Calculated properties

When Br6 Pd1 Sr1 (#148) is calculated with DFT-LDA, the me* is 1.50 m₀.

When Sn1 Te4 Zn2 (#121) is calculated with DFT-LDA, the volume per atom is 30 Å^3/atom.

When Heusler MnCo2Si (Fm-3m) (+2.4% biaxial strain in the (001) plane) is calculated with TM, the volume per atom is 11 Å^3/atom. As measured, unstrained MnCo2Si (Fm-3m) has a volume of 11.09 Å³/atom (diffraction).

When CaRuO4 (I41/amd) is calculated with PBEsol+DMFT, the largest long-lived d-shell local moment in the paramagnetic state is 1.232 μ_B and the maximum short-time (τ = 0) d-shell moment is 1.926 μ_B.

When Cr1 Ni8 (#139) is calculated with MEAM (force field), the B0 is 186 GPa.

We ran TASK on PdAg6Au2In3 (P3m1) and found that its density of states within about 0.4 eV of the Fermi energy is 0.266 states/eV per atom.

When Li8 Si1 (#139) is calculated with r2SCAN meta-GGA (remark: doubtful), the volume per atom is 17 Å^3/atom.

When ZrNi2P2 (I4/mmm) is calculated with WC, the volume per atom is 13 Å^3/atom.